Relaxed structures from a DFT study of Ti on La's site in LaAlO3 (R-3c)

They can include metastable forms and reference structures, such as a clean host or a free molecule. Learned potentials proposed many of the starting structures, and made any amorphous part.

A periodic cell (Al40La39O120Ti, charge +1), relaxed in r2SCAN:
200
Lattice="-2.6844 -4.6495 13.1107 8.0532 7.7492 8.7405 -13.4219 1.5498 4.3702" pbc="T T T"
Ti -0.535 -0.01 2.606
O -1.091 1.801 3.229
O 1.499 2.477 3.213
O -2.76 -0.038 3.269
Al -2.669 1.504 4.367
Al -8.079 1.551 4.37
O -2.493 3.118 5.339
O -9.614 0.913 5.372
O -4.168 0.924 5.381
La -2.66 -1.528 5.483
O -6.87 0.657 5.539
O 1.281 0.923 5.502
La 0.037 3.027 5.459
La -5.389 3.094 5.468
O 2.807 3.122 5.452
O -1.509 0.649 5.594
O -12.453 0.773 5.827
Al -5.381 -0.009 6.549
Al 0 -0.009 6.528
Al -10.778 0.018 6.623
Al 2.673 4.644 6.554
O -9.246 -0.702 7.522
O -3.908 -0.668 7.563
O -3.912 3.696 7.633
O -6.596 3.964 7.571
O -1.244 3.974 7.585
O 4.137 4.006 7.626
La 5.339 6.181 7.599
O -6.589 -0.946 7.686
O -1.232 -0.914 7.732
O -10.705 1.527 7.704
La -8.078 1.55 7.662
O -5.475 1.513 7.673
La -2.673 1.529 7.652
O -0.118 1.53 7.678
O 1.44 3.733 7.678
O -9.274 3.757 7.699
O 2.561 6.183 7.658
Al -2.696 -1.553 8.741
Al -10.761 3.078 8.739
Al -5.37 3.091 8.725
Al -0.013 3.09 8.733
O -4.162 -2.184 9.77
O -7.953 0.026 9.793
La -5.386 0.002 9.818
O -2.61 0.007 9.824
La -0.006 0.005 9.814
La -10.794 0.061 9.815
O -6.812 2.472 9.802
O -1.454 2.454 9.803
La -8.068 4.633 9.828
La -2.695 4.632 9.814
La 2.637 4.62 9.816
O -5.26 4.683 9.766
O 0.092 4.658 9.808
O 1.209 7.109 9.778
O 6.529 7.273 9.825
O -1.486 -2.453 9.934
O -13.302 -0.057 9.936
O -9.483 2.249 9.915
O -4.138 2.231 9.9
O 1.237 2.225 9.888
O 3.88 6.837 9.895
O -1.472 6.855 9.899
Al -2.69 1.549 10.93
Al 2.674 1.548 10.929
Al -8.057 1.557 10.924
Al -5.372 6.196 10.926
Al 0 6.19 10.916
Al 5.269 6.175 10.927
O -3.892 -3.769 11.917
O -3.924 5.498 11.927
O 1.475 5.527 11.934
O -5.473 -1.566 12.034
La -13.412 -1.53 12.022
La -8.1 -1.535 11.976
La -2.684 -1.516 11.994
O 1.434 0.627 12.046
O -11.971 0.9 11.997
O -6.606 0.884 11.952
O -1.249 0.857 11.954
La -10.741 3.085 12.008
La -5.374 3.095 12.004
La -0.011 3.088 12.019
O -6.604 5.277 12.04
La -2.643 7.71 11.971
O -0.088 7.728 12.038
La 2.637 7.751 12.024
O -10.859 -1.573 12.052
O -0.12 -1.59 12.067
O -9.287 0.633 12.059
O -3.922 0.634 12.078
O -8.164 3.085 12.056
O -2.774 3.07 12.057
O 2.561 3.077 12.05
O 4.195 5.246 12.084
O -1.234 5.3 12.069
O -5.468 7.712 12.145
Al -2.667 -4.615 13.024
Al -10.75 0.005 13.117
Al -5.384 0.01 13.107
Al -0.017 -0.009 13.11
Al 2.682 4.642 13.117
Al -8.044 4.654 13.116
Al -2.697 4.651 13.105
La -5.509 -2.983 14.126
O -6.846 -0.65 14.138
O -2.7 6.283 14.141
O -7.982 -3.09 14.182
O -2.606 -3.137 14.2
O -12.21 -0.621 14.177
O -1.49 -0.645 14.166
La 2.66 1.54 14.203
O -10.617 1.574 14.188
La -8.072 1.553 14.188
O -5.279 1.554 14.192
La -2.696 1.558 14.207
O 0.077 1.579 14.152
O -6.817 3.765 14.246
O -9.486 4.04 14.2
O -4.137 3.99 14.161
O 1.212 4.025 14.171
La -5.334 6.15 14.208
La -0.027 6.195 14.21
O 2.784 6.222 14.157
O -7.86 6.26 14.207
O -9.53 -0.887 14.275
O -4.174 -0.928 14.307
O 3.883 3.745 14.277
O -1.468 3.813 14.282
Al -13.419 -1.559 15.31
Al -2.67 -1.59 15.301
Al -8.073 -1.541 15.296
Al -5.382 3.11 15.289
Al -0.016 3.09 15.292
O -11.939 -2.22 16.297
O -6.533 -2.214 16.283
O -9.305 2.425 16.345
O -3.949 2.431 16.343
O 1.437 2.403 16.318
O -6.411 7.43 16.267
La -10.758 -0.003 16.386
O -8.152 -0.015 16.402
La 0.018 -0.013 16.402
La -5.405 0.051 16.397
O -1.273 2.13 16.385
O -6.627 2.224 16.426
La -8.073 4.583 16.396
La -2.674 4.638 16.416
O -0.112 4.591 16.446
La 2.674 4.641 16.373
O 5.272 4.633 16.399
O -5.52 4.718 16.358
O -14.604 -2.519 16.479
O -9.257 -2.466 16.454
O -2.89 -0.11 16.459
O -3.818 6.77 16.508
Al -8.069 1.541 17.485
Al -2.703 1.523 17.489
Al 2.684 1.551 17.478
Al -0.012 6.196 17.475
Al -5.325 6.26 17.491
O -6.871 5.603 18.439
O -9.51 0.898 18.537
O -2.552 3.113 18.537
O 2.77 3.123 18.537
O -1.481 5.591 18.531
La -13.424 -1.552 18.63
O -10.669 -1.542 18.551
O -6.82 0.648 18.613
O -1.455 0.647 18.613
O -12.201 0.684 18.647
O 1.244 0.915 18.558
O -4.147 0.957 18.57
O -7.956 3.108 18.556
La -5.38 3.113 18.579
La -0.015 3.097 18.568
O -4.176 5.258 18.646
O 1.205 5.32 18.65
Al -5.359 -0.011 19.648
Al -8.065 4.657 19.646
Al 2.676 4.652 19.643
Al -10.741 -0.004 19.672
Al -2.697 4.649 19.66
La -8.059 1.539 20.75
La -2.695 1.533 20.739
O -6.595 4.003 20.671
O -1.229 3.991 20.684
O -10.819 1.53 20.798
O -5.513 1.52 20.796
O -9.281 3.736 20.804
O -3.909 3.704 20.797
O 1.456 3.724 20.801
Al -5.378 3.101 21.842
Al -0.027 3.088 21.841
O -6.84 2.497 22.922
La -8.064 4.654 22.891
O -5.266 4.664 22.918
La -2.697 4.653 22.924
O -9.505 2.249 23.036

A periodic cell (Al16La15O48Ti, charge +1), relaxed in r2SCAN with forces of up to 0.14 eV/Å left:
80
Lattice="-5.3688 3.0997 8.7405 -5.3688 -3.0997 -8.7405 0 -6.1993 8.7405" pbc="T T T"
Ti -5.102 -3.802 -5.983
Al -8.022 -1.565 -4.379
Al -2.781 -1.552 -4.371
O -5.136 -4.663 -3.254
O -6.752 -2.396 -3.284
O -3.999 -2.16 -3.089
Al -5.369 -3.095 -2.224
O -6.71 -3.987 -1.175
La -8.027 -1.568 -1.151
La -5.379 -6.176 -1.085
La -2.726 -1.539 -1.116
O -4.032 -3.769 -0.978
O -5.573 -1.563 -1.029
Al -8.03 -4.666 -0.006
O -6.668 -5.548 0.974
O -3.945 -0.866 0.997
O -7.838 -3.108 1.114
La -5.32 -3.132 1.077
O -2.448 -3.092 1.14
O -9.461 -0.938 1.08
O -5.15 -7.79 1.153
O -3.993 -5.345 1.175
O -6.719 -0.626 1.231
O -1.157 -0.655 1.344
Al -5.369 -6.238 2.213
Al -7.964 -1.589 2.158
Al -2.664 -1.516 2.216
O -9.497 -2.359 3.111
O -6.797 -6.948 3.206
O -5.569 -4.572 3.215
O -3.977 -2.408 3.227
O -8.631 -0.02 3.246
La -8.025 -4.705 3.295
La -2.736 -4.686 3.306
La -5.325 0.028 3.297
O -2.922 0.035 3.27
O -4.038 -6.736 3.427
O -6.757 -2.15 3.411
O -1.175 -1.998 3.361
Al -5.365 -3.093 4.379
Al -0.018 -3.118 4.408
O -9.385 -3.986 5.327
O -6.749 0.6 5.303
La -5.396 -6.253 5.436
O -4.03 -4.014 5.363
O -7.908 -6.208 5.488
O -2.439 -6.208 5.482
O -6.706 -3.795 5.535
O -1.354 -3.748 5.527
La -8.07 -1.551 5.493
O -5.164 -1.573 5.486
La -2.66 -1.506 5.468
O -4.05 0.872 5.543
Al -5.385 -0.016 6.532
Al -8.06 -4.657 6.551
Al -2.698 -4.656 6.554
O -4.063 -5.535 7.538
O -9.419 -5.537 7.581
La -5.356 -3.169 7.602
O -8.258 -3.102 7.623
O -2.876 -3.102 7.633
O -6.724 -0.877 7.567
O -5.597 1.55 7.647
O -4.023 -0.668 7.732
O -6.742 -5.33 7.75
O -1.382 -5.32 7.786
Al -5.363 -6.193 8.749
Al -0.014 -6.173 8.705
Al -8.058 -1.568 8.736
O -6.679 -2.45 9.709
La -5.396 -0.188 9.712
O -5.152 -4.659 9.835
La -8.074 -4.626 9.825
La -2.656 -4.634 9.874
O -3.988 -2.245 9.928
Al -5.386 -3.129 10.92
O -6.786 -4.048 11.89
O -5.613 -1.524 11.984
O -4.09 -3.762 12.129
La -5.364 -3.124 14.185

A periodic cell (Al40La39O120Ti, charge -1, atomic moments summing to 1.8 μB), relaxed in r2SCAN:
200
Lattice="-2.6844 -4.6495 13.1107 8.0532 7.7492 8.7405 -13.4219 1.5498 4.3702" pbc="T T T"
Al -0.01 -0.007 0.027
O -1.29 2.17 3.219
O -2.952 0.003 3.251
O 1.349 2.443 3.333
Ti 0.194 0.587 3.632
Al -2.675 1.528 4.341
Al -8.064 1.552 4.366
O -1.326 0.629 5.335
O -6.749 0.641 5.405
La -5.362 3.088 5.447
O -9.439 0.924 5.529
O -4.045 0.897 5.509
O 1.299 0.896 5.501
O -7.858 3.099 5.452
O -2.501 3.085 5.46
La -0.021 3.12 5.479
O 2.874 3.088 5.454
Al -5.366 -0.009 6.542
Al -0.01 -0.017 6.544
Al 2.678 4.648 6.546
Al -10.8 0.021 6.562
O -6.687 -0.9 7.593
O -1.332 -0.881 7.585
La -8.045 1.537 7.633
La -2.703 1.543 7.646
O -11.06 1.565 7.634
O -5.559 1.556 7.628
O -0.206 1.555 7.625
O -9.367 3.719 7.589
O -3.984 3.739 7.609
O 1.389 3.731 7.608
O -9.371 -0.602 7.702
O -4.011 -0.638 7.703
O -6.675 4.016 7.679
O -1.299 4.019 7.677
O 4.068 4.017 7.67
La 5.366 6.203 7.654
Al -2.699 -1.55 8.721
Al -10.717 3.094 8.738
Al -5.379 3.099 8.733
Al -0.011 3.098 8.735
O -1.388 -2.453 9.764
La -10.782 -0.005 9.797
O -7.859 -0.012 9.839
La -5.373 -0.005 9.831
O -2.509 -0.003 9.83
La -0.01 -0.009 9.827
O -9.449 2.162 9.762
O -4.084 2.181 9.782
O 1.274 2.171 9.785
O -5.195 4.641 9.833
O 0.181 4.643 9.829
La -8.05 4.652 9.831
La -2.692 4.652 9.827
La 2.694 4.657 9.83
O -1.399 6.828 9.779
O 3.958 6.826 9.777
O 6.614 7.062 9.78
O -4.077 -2.199 9.863
O -13.243 -0.054 9.893
O -6.769 2.455 9.856
O -1.406 2.461 9.859
O 1.276 7.112 9.86
Al -8.064 1.542 10.913
Al -2.696 1.548 10.92
Al 2.674 1.546 10.918
Al -5.377 6.2 10.922
Al -0.015 6.196 10.918
Al 5.395 6.217 10.929
O -3.992 -3.731 12.047
La -8.063 -1.55 12.011
La -2.698 -1.569 12.006
O -10.939 -1.545 12.002
O -5.57 -1.541 11.996
O -0.197 -1.543 11.998
O -9.361 0.644 11.971
O -3.986 0.638 11.977
O 1.386 0.635 11.979
La -10.748 3.096 12.024
O -8.255 3.105 11.991
La -5.383 3.109 12.022
O -2.887 3.102 12.006
La -0.013 3.1 12.01
O 2.485 3.099 12.003
O -6.673 5.288 11.974
O -1.304 5.282 11.972
O 4.05 5.289 11.967
O -3.983 5.567 12.043
O -0.205 7.749 12.016
La 2.668 7.74 11.999
O -5.563 7.763 11.972
La -2.711 7.75 12.013
O -12.052 0.923 12.07
O -6.673 0.921 12.055
O -1.302 0.917 12.053
O 1.372 5.562 12.051
Al -10.748 -0.003 13.099
Al -5.38 -0.005 13.104
Al -0.009 -0.006 13.103
Al -8.063 4.65 13.102
Al -2.703 4.656 13.107
Al 2.675 4.653 13.102
O -9.448 -0.919 14.147
La 5.413 6.213 14.128
O -4.035 8.349 14.058
La -5.332 -3.151 14.22
O -7.866 -3.104 14.198
O -2.512 -3.092 14.18
O -4.089 -0.917 14.155
O -12.127 -0.651 14.238
O -6.773 -0.632 14.232
O -1.397 -0.646 14.238
O -10.562 1.54 14.202
La -8.062 1.548 14.196
O -5.187 1.548 14.198
O 0.178 1.542 14.202
La 2.68 1.549 14.189
La -2.693 1.55 14.194
O -6.784 3.718 14.157
O -1.406 3.723 14.154
O 3.965 3.728 14.153
O -9.47 4.002 14.213
O -4.096 4.017 14.225
O 1.279 4.012 14.226
O -7.899 6.18 14.201
O -2.485 6.193 14.205
La -0.02 6.207 14.199
O 2.871 6.194 14.201
La -5.389 6.274 14.248
Al -13.433 -1.55 15.284
Al -8.056 -1.556 15.283
Al -2.705 -1.549 15.271
Al -5.379 3.104 15.285
Al -0.009 3.103 15.286
O -9.364 -2.459 16.333
O -14.739 -2.439 16.328
O -6.663 2.175 16.349
O -3.966 6.771 16.336
O -12.051 -2.191 16.43
O -6.666 -2.178 16.428
La -10.753 -0.007 16.384
O -8.253 -0.001 16.375
La -5.384 0.002 16.377
O -2.881 0.002 16.368
La -0.013 0.004 16.379
O -1.292 2.184 16.352
O -9.351 2.463 16.411
O -3.978 2.462 16.413
O 1.384 2.47 16.415
O -5.567 4.633 16.384
La -8.054 4.673 16.377
La -2.708 4.652 16.374
O -0.204 4.662 16.368
La 2.681 4.659 16.371
O 5.174 4.652 16.371
O -6.715 7.047 16.425
Al -8.065 1.549 17.471
Al -2.694 1.548 17.471
Al 2.673 1.55 17.471
Al -5.38 6.233 17.456
Al -0.015 6.203 17.475
O -12.145 0.623 18.525
O -6.776 0.623 18.527
O -1.404 0.626 18.527
O -4.083 5.27 18.525
O 1.29 5.28 18.513
La -13.462 -1.58 18.568
O -9.46 0.913 18.597
O -4.089 0.902 18.591
O 1.271 0.911 18.585
O -7.879 3.089 18.571
La -5.379 3.116 18.557
O -2.505 3.086 18.577
La -0.004 3.103 18.564
O 2.861 3.092 18.569
O -6.766 5.539 18.605
O -1.398 5.554 18.602
Al -10.752 -0.006 19.651
Al -5.381 0 19.657
Al 2.673 4.647 19.659
Al -8.064 4.65 19.657
Al -2.695 4.65 19.656
O -10.945 1.546 20.744
La -8.063 1.553 20.747
O -5.562 1.551 20.741
O -0.206 1.554 20.74
O -9.358 3.735 20.712
O -3.987 3.743 20.72
O 1.373 3.74 20.705
La -5.389 6.197 20.736
La -2.7 1.557 20.754
O -6.675 4.009 20.791
O -1.306 4.017 20.795
Al -5.381 3.097 21.841
Al -0.007 3.102 21.844
O -9.459 2.173 22.888
La -8.061 4.649 22.948
O -5.196 4.64 22.944
La -2.696 4.652 22.935
O -6.771 2.447 22.958

A periodic cell (Al16La15O48Ti, charge -1, atomic moments summing to 1.8 μB), relaxed in r2SCAN with forces of up to 0.19 eV/Å left:
80
Lattice="-5.3688 3.0997 8.7405 -5.3688 -3.0997 -8.7405 0 -6.1993 8.7405" pbc="T T T"
Ti -5.38 -3.113 -5.063
O -5.145 -4.622 -3.328
O -6.795 -2.531 -3.317
O -4.151 -2.157 -3.317
Al -5.365 -3.108 -2.172
La -5.353 -6.221 -1.112
O -6.609 -4.067 -1.12
O -3.925 -3.705 -1.11
La -8.074 -1.556 -1.119
O -5.576 -1.567 -1.106
La -2.671 -1.537 -1.108
O -5.19 -7.7 0.967
O -7.854 -3.091 1.046
O -9.425 -0.931 0.978
O -4.099 -0.948 1.046
O -1.435 -0.649 1.016
O -6.815 -5.588 1.108
O -4.125 -5.248 1.07
La -5.369 -3.105 1.086
O -2.477 -3.112 1.095
O -6.773 -0.61 1.121
Al -5.358 -6.253 2.169
Al -8.092 -1.54 2.169
Al -2.645 -1.529 2.17
O -3.886 -6.778 3.226
La -8.042 -4.647 3.245
La -2.683 -4.65 3.241
O -9.3 -2.551 3.209
O -3.945 -2.486 3.241
La -5.374 -0.01 3.248
O -2.939 -0.001 3.241
O -6.543 -7.251 3.256
O -5.548 -4.679 3.28
O -6.641 -2.191 3.27
O -1.221 -2.078 3.282
O -8.334 -0.028 3.269
Al -8.075 1.532 4.323
Al -2.66 1.525 4.327
Al -5.367 -3.108 4.356
O -7.841 -6.209 5.417
La -5.361 -6.216 5.415
O -2.499 -6.204 5.42
O -9.47 -4.025 5.416
O -4.096 -4.015 5.436
La -8.061 -1.56 5.418
La -2.681 -1.559 5.42
O -5.191 -1.546 5.429
O -6.816 0.611 5.432
O -4.106 0.936 5.44
O -6.773 -3.728 5.47
O -1.41 -3.706 5.451
Al -8.048 -4.654 6.529
Al -2.687 -4.657 6.529
Al -5.367 -0.01 6.53
O -9.329 -5.589 7.566
O -3.959 -5.596 7.593
O -6.645 -5.293 7.647
O -1.265 -5.3 7.599
O -8.24 -3.107 7.625
La -5.364 -3.107 7.647
O -2.854 -3.124 7.647
O -6.625 -0.94 7.617
O -3.932 -0.639 7.613
O -5.545 1.535 7.61
Al -5.365 -6.204 8.72
Al -8.046 -1.559 8.722
Al -2.686 -1.561 8.722
Al -5.365 3.095 8.734
La -8.105 -4.686 9.835
La -2.632 -4.697 9.839
O -5.15 -4.646 9.795
O -6.805 -2.512 9.802
O -4.125 -2.144 9.816
La -5.36 0.05 9.836
Al -5.364 -3.106 10.891
O -6.611 -4.071 11.979
O -3.911 -3.709 11.985
O -5.577 -1.556 11.997
Al -5.362 0.019 13.068
La -5.366 -3.109 14.169

A periodic cell (Al16La15O48Ti, atomic moments summing to 0.9 μB), relaxed in r2SCAN with forces of up to 0.21 eV/Å left:
80
Lattice="-5.3688 3.0997 8.7405 -5.3688 -3.0997 -8.7405 0 -6.1993 8.7405" pbc="T T T"
Ti -4.918 -2.606 -5.894
Al -2.686 -1.565 -4.339
O -5.323 -4.681 -3.262
O -4.178 -2.172 -3.316
O -6.898 -2.405 -3.089
Al -5.397 -3.123 -2.224
O -3.934 -3.82 -1.186
La -5.389 -6.195 -1.124
La -8.069 -1.593 -1.102
La -2.712 -1.577 -1.076
O -6.612 -4.052 -1.017
O -5.46 -1.618 -1.007
Al -2.706 -4.649 0
Al -5.382 -0.01 -0.002
Al -0.032 -0.032 -0.006
O -8.044 -3.017 1.008
O -2.627 -3.032 0.988
O -5.264 -7.73 1.065
O -4.172 -5.244 1.098
La -5.396 -3.072 1.089
O -6.848 -0.614 1.102
O -1.462 -0.61 1.116
O -6.868 -5.509 1.235
O -4.146 -0.825 1.18
O -9.589 -0.753 1.311
Al -5.407 -6.153 2.18
Al -8.103 -1.562 2.207
Al -2.676 -1.552 2.215
O -3.948 -6.992 3.153
O -3.995 -2.544 3.246
O -1.334 -2.41 3.209
O -6.665 -2.262 3.209
O -6.473 -7.376 3.273
La -8.106 -4.645 3.295
La -2.686 -4.631 3.296
O -9.318 -2.543 3.302
La -5.351 -0.031 3.296
O -5.514 -4.765 3.405
O -2.902 -0.124 3.406
O -8.308 -0.043 3.35
Al -5.402 -3.113 4.383
Al -0.031 -3.086 4.373
Al -2.646 1.473 4.36
O -7.925 -6.154 5.331
O -2.63 -6.163 5.368
La -2.648 -1.563 5.431
O -5.281 -1.495 5.368
La -5.387 -6.241 5.477
O -1.45 -3.767 5.477
O -6.836 -3.689 5.478
La -8.137 -1.557 5.462
O -4.169 0.971 5.467
O -9.506 -3.968 5.555
O -4.14 -3.936 5.553
O -6.85 0.687 5.557
Al -8.059 -4.667 6.548
Al -2.702 -4.671 6.563
Al -5.382 -0.025 6.561
O -3.92 -0.76 7.526
O -6.63 -5.385 7.564
O -1.25 -5.405 7.577
La -5.353 -3.088 7.62
O -9.303 -5.634 7.659
O -3.939 -5.609 7.654
O -8.176 -3.174 7.747
O -6.619 -0.97 7.658
O -2.766 -3.187 7.752
O -5.453 1.449 7.782
Al -2.716 -1.564 8.752
O -5.311 -4.589 9.738
La -7.981 -4.631 9.768
O -4.172 -2.149 9.814
La -2.698 -4.696 9.851
O -6.849 -2.376 9.947
La -5.419 0.019 9.893
Al -5.369 -3.113 10.924
O -3.871 -3.843 11.897
O -6.612 -4.088 12.03
O -5.452 -1.658 12.123
La -5.38 -3.102 14.202

A periodic cell (Al40La39O120Ti, atomic moments summing to 0.9 μB), relaxed in r2SCAN:
200
Lattice="-2.6844 -4.6495 13.1107 8.0532 7.7492 8.7405 -13.4219 1.5498 4.3702" pbc="T T T"
Ti 0.469 0.495 2.836
O 1.426 2.341 3.189
O -2.915 -0.061 3.342
O -1.086 1.942 3.265
Al -8.042 1.543 4.37
Al -2.626 1.487 4.361
La -2.618 -1.541 5.416
O 1.225 0.926 5.431
O -2.49 3.127 5.371
O 2.812 3.117 5.402
O -6.823 0.646 5.508
O -9.521 0.948 5.467
O -4.142 0.962 5.46
La -5.35 3.091 5.46
La -0.002 3.055 5.475
O -1.51 0.657 5.611
O -12.26 0.764 5.662
Al -0.009 -0.014 6.514
Al -2.67 4.641 6.548
Al -10.76 -0.005 6.578
Al -5.357 -0.011 6.552
Al 2.681 4.642 6.553
O -6.62 -0.945 7.645
O -3.928 -0.665 7.619
O -9.307 -0.626 7.62
La -2.672 1.523 7.644
O -9.309 3.69 7.641
O -3.926 3.693 7.628
O 1.437 3.716 7.648
O -6.614 3.979 7.612
O -1.247 3.977 7.614
O 4.114 3.972 7.603
O -1.23 -0.939 7.701
O -11.007 1.534 7.689
La -8.016 1.538 7.654
O -5.52 1.514 7.691
O -0.118 1.523 7.683
O 2.549 6.174 7.677
La 5.364 6.182 7.663
Al -2.681 -1.559 8.739
Al -8.058 -1.548 8.748
Al -5.363 3.092 8.74
Al 0.007 3.093 8.741
Al 8.04 7.735 8.734
Al -10.722 3.087 8.764
O -4.117 -2.175 9.832
La -10.804 -0.006 9.828
O -7.888 0.019 9.803
La -5.367 -0.006 9.837
O -2.547 0.005 9.827
La 0.005 0.003 9.814
O -6.809 2.487 9.832
O -1.429 2.469 9.835
La -8.042 4.65 9.842
La -2.685 4.636 9.827
O -5.22 4.671 9.785
O 0.143 4.661 9.808
La 2.7 4.655 9.845
O 1.252 7.12 9.833
O 6.612 7.147 9.838
O -1.447 -2.464 9.894
O -13.298 -0.049 9.888
O -9.5 2.181 9.853
O -4.122 2.208 9.882
O 1.259 2.207 9.866
O -1.434 6.849 9.87
O 3.941 6.858 9.859
Al -8.055 1.539 10.925
Al -2.681 1.545 10.932
Al -5.361 6.189 10.939
Al 0.003 6.192 10.928
Al 5.404 6.213 10.952
O -3.909 -3.759 11.986
La -8.047 -1.553 12.016
La -2.679 -1.541 11.99
O -9.291 0.606 12.027
O -3.922 0.606 12.044
O 1.436 0.611 12.019
O -11.968 0.901 11.979
O -6.606 0.892 11.982
O -1.245 0.886 11.991
La -10.745 3.088 12.033
O -8.204 3.07 12.048
La -5.368 3.101 12.024
La 0.005 3.103 12.017
O 4.096 5.243 11.995
O -6.624 5.255 12.005
O -1.257 5.273 12.026
O -3.931 5.51 11.968
O 1.42 5.531 12
La -2.668 7.721 11.988
O -0.151 7.73 12.049
La 2.693 7.727 12.027
O -10.882 -1.579 12.056
O -5.5 -1.577 12.054
O -0.144 -1.579 12.059
O -2.82 3.067 12.062
O 2.528 3.068 12.06
O -5.477 7.704 12.101
Al -10.734 -0.006 13.107
Al -5.371 -0.009 13.118
Al 0.003 0.011 13.107
Al -8.051 4.647 13.109
Al 2.69 4.646 13.116
Al -2.698 4.658 13.112
O -7.914 6.231 14.146
O -2.586 6.267 14.147
La -10.727 -3.102 14.2
O -7.908 -3.081 14.173
La -5.369 -3.139 14.227
O -2.52 -3.091 14.199
O -12.178 -0.615 14.198
O -6.817 -0.607 14.189
O -1.439 -0.607 14.214
O -10.587 1.568 14.175
La -8.052 1.558 14.196
O -5.223 1.569 14.174
La -2.686 1.578 14.196
O 0.145 1.581 14.168
La 2.69 1.551 14.2
O 3.938 3.746 14.234
O -6.797 3.766 14.235
O -1.435 3.785 14.243
O -9.482 4.03 14.209
O -4.113 4.03 14.21
O 1.256 4.036 14.22
La -0.007 6.194 14.21
O 2.844 6.219 14.17
O -9.494 -0.898 14.251
O -4.14 -0.917 14.276
La -5.393 6.227 14.275
Al -13.414 -1.56 15.292
Al -8.032 -1.559 15.293
Al -2.696 -1.506 15.284
Al -10.734 3.099 15.303
Al -5.365 3.099 15.298
Al 0 3.104 15.3
O -6.534 -2.207 16.32
O -14.645 -2.509 16.429
O -9.268 -2.489 16.409
O -11.962 -2.199 16.351
La -10.711 0.01 16.373
O -8.175 -0.032 16.424
La -5.393 0.027 16.4
La 0.021 0.014 16.392
O -1.256 2.141 16.376
O -6.624 2.169 16.39
O -9.306 2.425 16.362
O -3.93 2.406 16.354
O 1.425 2.425 16.366
O -5.493 4.601 16.434
La -2.696 4.63 16.41
O -0.158 4.627 16.427
O 5.231 4.615 16.428
La -8.035 4.662 16.397
La 2.698 4.653 16.382
O -3.906 6.756 16.406
O -6.664 6.986 16.357
O -2.836 -0.08 16.46
Al -8.052 1.548 17.487
Al -2.682 1.531 17.492
Al 2.69 1.549 17.491
Al -5.371 6.226 17.477
La -13.335 -1.521 18.508
O -10.599 -1.531 18.54
O -2.524 3.117 18.539
O 2.835 3.118 18.549
O -12.166 0.675 18.614
O -6.793 0.652 18.603
O -1.427 0.656 18.604
O -9.482 0.924 18.576
O -4.113 0.949 18.591
O 1.256 0.92 18.573
O -7.911 3.104 18.556
La -5.371 3.118 18.579
La 0.006 3.102 18.58
O -4.113 5.291 18.613
O 1.25 5.303 18.61
O -6.793 5.539 18.583
O -1.435 5.589 18.577
Al -10.725 -0.006 19.67
Al -8.051 4.642 19.669
Al -2.679 4.645 19.669
Al 2.689 4.645 19.67
O -6.623 3.974 20.744
O -1.244 3.986 20.73
La -5.37 6.196 20.748
O -10.877 1.515 20.803
La -8.043 1.543 20.76
O -5.52 1.511 20.804
La -2.678 1.537 20.757
O -9.308 3.712 20.763
O -3.93 3.703 20.764
O 1.443 3.712 20.761
Al -5.364 3.09 21.854
Al 0.005 3.095 21.855
La -8.052 4.641 22.937
O -5.213 4.657 22.927
O -9.476 2.219 22.992
O -6.798 2.48 22.958

A periodic cell (Al16La15O48Ti, atomic moments summing to 0.9 μB), relaxed in r2SCAN with forces of up to 0.14 eV/Å left:
80
Lattice="-5.3688 3.0997 8.7405 -5.3688 -3.0997 -8.7405 0 -6.1993 8.7405" pbc="T T T"
Ti -5.357 -2.963 -4.862
O -5.15 -4.489 -3.435
O -4.236 -2.1 -3.352
O -6.819 -2.547 -3.268
Al -5.382 -3.095 -2.109
La -5.352 -6.245 -1.078
O -6.579 -4.099 -1.079
O -3.912 -3.712 -1.145
O -5.571 -1.576 -1.051
La -8.09 -1.543 -1.085
La -2.656 -1.532 -1.086
Al -2.684 -4.65 0
Al -5.374 -0.001 0.013
O -5.179 -7.701 0.971
O -9.436 -0.954 0.968
O -1.471 -0.638 0.988
O -4.155 -5.232 1.064
O -7.838 -3.09 1.055
La -5.37 -3.097 1.13
O -2.51 -3.103 1.106
O -4.118 -0.933 1.092
O -6.846 -5.624 1.204
O -6.794 -0.583 1.172
Al -5.336 -6.263 2.187
Al -8.122 -1.533 2.187
Al -2.639 -1.524 2.187
O -3.843 -6.77 3.198
O -9.297 -2.581 3.208
O -6.392 -7.444 3.349
O -5.559 -4.711 3.327
La -8.063 -4.621 3.25
La -2.684 -4.643 3.252
O -3.941 -2.498 3.276
O -6.648 -2.177 3.293
O -1.194 -2.062 3.261
O -8.494 -0.042 3.319
La -5.344 -0.021 3.263
O -2.923 -0.014 3.271
Al -2.705 -7.749 4.331
Al -10.735 -3.061 4.317
Al -5.371 -3.102 4.381
Al -2.674 1.513 4.353
O -7.847 -6.193 5.389
O -2.517 -6.187 5.424
La -2.705 -1.578 5.44
O -5.214 -1.539 5.45
O -6.861 0.603 5.447
O -4.127 0.945 5.439
La -5.376 -6.126 5.49
O -9.482 -3.951 5.464
O -4.101 -3.989 5.485
O -6.778 -3.726 5.488
O -1.414 -3.66 5.453
La -8.028 -1.568 5.454
Al -8.052 -4.647 6.544
Al -2.677 -4.642 6.548
Al -5.375 -0.003 6.542
O -9.323 -5.585 7.567
O -3.944 -5.595 7.627
O -6.638 -5.31 7.643
O -1.248 -5.297 7.584
O -3.914 -0.637 7.608
O -5.543 1.542 7.601
O -8.216 -3.112 7.66
La -5.363 -3.088 7.686
O -2.838 -3.126 7.683
O -6.615 -0.93 7.655
Al -5.366 3.093 8.744
Al -2.683 -1.565 8.75
La -8.093 -4.685 9.837
La -2.648 -4.7 9.835
O -5.167 -4.63 9.796
O -4.147 -2.125 9.819
La -5.381 0.061 9.847
O -6.824 -2.493 9.851
Al -5.36 -3.107 10.905
O -6.586 -4.107 12.004
O -3.855 -3.716 11.961
O -5.57 -1.58 12.041
La -5.37 -3.093 14.192
